Benchmark for Fe5SiB2 (I4/mcm)

Band gap
- calculated, r²SCAN-L: 0.00 eV
- calculated, revTPSS: 0.00 eV
- calculated, PBEsol+DMFT: 0.00 eV
- calculated, r2SCAN: 0.00 eV
- calculated, LAK: 0.00 eV
- calculated, MS-B86bl: 0.00 eV
- calculated, LDA: 0.00 eV
- calculated, HSE06: 0.00 eV
- calculated, RPBE: 0.00 eV
- calculated, PBEsol: 0.00 eV
- calculated, PBE: 0.00 eV
- calculated, AM05: 0.00 eV
- calculated, BEEF-vdW: 0.00 eV
- expt.: 0 eV (metallic, no gap)

Net moment
- calculated, PBEsol: 1.013 μB/atom
- calculated, AM05: 1.096 μB/atom
- calculated, BEEF-vdW: 1.074 μB/atom
- calculated, RPBE: 1.113 μB/atom
- calculated, r2SCAN: 1.41 μB/atom
- calculated, revTPSS: 1.117 μB/atom
- calculated, LDA: 1.032 μB/atom
- calculated, LAK: 1.484 μB/atom
- calculated, MS-B86bl: 1.18 μB/atom
- calculated, r²SCAN-L: 1.226 μB/atom
- calculated, PBE: 1.086 μB/atom
- expt.: 1.133 μB (saturation moment per atom, tetragonal Cr5B3 type, ceramic, 5 K, SQUID magnetometry)
- expt.: 1.169 μB (saturation moment per atom, tetragonal Cr5B3-type, powder, 10 K, M(H) magnetisation)
- expt.: 1.13 μB/atom (at 5 K, from the magnetisation in 5 T, on a polycrystal)

Lattice constant c
- calculated, LDA: 9.888 Å
- calculated, PBEsol: 10.17 Å
- calculated, PBE: 10.3 Å
- calculated, r2SCAN: 10.26 Å
- expt.: 10.32 Å (Cr5B3 type)

Lattice constant a
- calculated, r2SCAN: 5.544 Å
- calculated, PBE: 5.507 Å
- calculated, LDA: 5.412 Å
- calculated, PBEsol: 5.465 Å
- expt.: 5.54 Å (Cr5B3 type)
- expt.: 5.541 Å (tetragonal Cr5B3 type, 20 K, powder XRD)
- expt.: 5.556 Å (tetragonal Cr5B3-type, X-ray powder diffraction)
- expt.: 5.551 Å (tetragonal Cr5B3 type, 300 K, powder XRD)

Resistivity at 300 K
- calculated, PBEsol: 69 μΩ cm
- calculated, phonons alone in PBEsol, with the spins held in order, at 300 K: 69.09 μΩ cm
- expt.: 120 μΩ cm (polycrystal, 295 K)